At the r²SCAN level, the (010) face of triclinic silver chromium oxide (Ag2Cr2O7) (No. 2) (terminated by a half-occupied layer of O, with O beneath, from the bulk band edges) shows a valence band maximum below the vacuum level of 7.04 eV.
According to HSE, the perovskite CuO3Se (001) surface (No. 62) (O-terminated, with 2 O beneath, from the bulk band edges) has a valence band maximum below the vacuum level of 6.98 eV.
At the r²SCAN level, the rhombohedral As6Hf4O24Sr (01-12) surface (No. 148) (As-terminated, with O beneath, from the bulk band edges) shows a valence band maximum below the vacuum level of 8.11 eV.
According to HSE, the (010) face of orthorhombic strontium aluminum arsenide (Sr5Al2As6) (No. 55) (Sr-terminated, with As beneath, from the bulk band edges) has a valence band maximum below the vacuum level of 1.99 eV.
According to HSE, the ternary skutterudite Ge3Rh2Se3 (11-20) surface (Se-terminated, with Ge beneath, from the bulk band edges) has a valence band maximum below the vacuum level of 4.93 eV.
According to HSE, the (10-12) face of trigonal calcium zinc phosphide (CaZn2P2) (No. 164) (terminated by a half-occupied layer of Ca, with Zn beneath, from the bulk band edges) has a valence band maximum below the vacuum level of 3.61 eV. Experimentally, CaZn2P2 (P-3m1) has an ionisation energy of 5 eV (powder, photoelectron yield spectroscopy).
According to r²SCAN, the monoclinic HKO (11-2) surface (No. 14) (H-terminated, with O beneath, from the bulk band edges) has a valence band maximum below the vacuum level of 4.41 eV.
According to r²SCAN+U, the (11-22) face of hexagonal barium chromium niobium oxide (Ba2CrNbO6) (No. 194) (terminated by O (out of BaO3), with a half-occupied layer of BaO, O, Nb, BaO2 (out of BaO3), Cr, BaO3, Cr, BaO3, Nb, O, BaO, O, Nb, BaO3 and Cr beneath, from the bulk band edges) has a valence band maximum below the vacuum level of 4.68 eV.
At the HSE level, the triclinic BaO14P4V2 (010) surface (No. 2) (terminated by a half-occupied layer of Ba, with O beneath, from the bulk band edges) shows a valence band maximum below the vacuum level of 5.80 eV.
According to HSE, the (103) face of orthorhombic bismuth indium sulfide (BiInS3) (No. 62) (BiS-terminated, with S, 3 S, InS and BiIn beneath, from the bulk band edges) has a valence band maximum below the vacuum level of 5.82 eV.
According to r²SCAN+rVV10, the (001) surface of ZnIn2TeSe3 (P1) (ending in half a plane of In over 2 Se, from the bulk band edges) has a valence band maximum below the vacuum level of 5.79 eV.
At the r²SCAN+rVV10 level, the monoclinic PSe (100) surface (No. 14) (Se-terminated, with 2 P beneath, from the bulk band edges) shows a valence band maximum below the vacuum level of 5.92 eV.